In the lab, MgSiP2 (I-42d) shows a band gap of 2.34 eV (chalcopyrite, UV-vis-NIR transmittance). Calculations on chalcopyrite MgSiP2 with HLE17 yield a calculated widest band gap in the vicinity of the Fermi level of 2.380 eV and a calculated ε(lowest unoccupied) − ε(highest occupied) of 2.380 eV.
In the lab, undoped Zn2SiO4 (willemite, R-3) shows a band gap of 5.4 eV. Calculations on a gold-for-silicon substitution in Zn2SiO4 (space group I-42d) (1 out of 4) with HSE yield a calculated widest band gap in the vicinity of the Fermi level of 1.422 eV, a calculated ε(lowest unoccupied) − ε(highest occupied) of 1.340 eV, a total spin magnetic moment of the cell of 1 μB and a highest spin moment of any atom of 0.279 μB.
Calculations on a lead-for-antimony substitution in Cs3SbTe3 (space group R3m) (1 out of 4) with DFT-LDA (remark: doubtful: the moment doesn't fit the electron count, so bands are partly filled on this k-mesh) yield a calculated widest band gap in the vicinity of the Fermi level of 0.847 eV and a calculated ε(lowest unoccupied) − ε(highest occupied) of 0.000 eV.
Experimentally, undoped TaLiO3 (R3c) has a band gap of 4.7 eV. With HSE, we obtain for an arsenic-for-lithium substitution in ferroelectric TaLiO3 (space group R3c) (1 out of 8) a calculated widest band gap in the vicinity of the Fermi level of 2.253 eV and a calculated ε(lowest unoccupied) − ε(highest occupied) of 1.910 eV.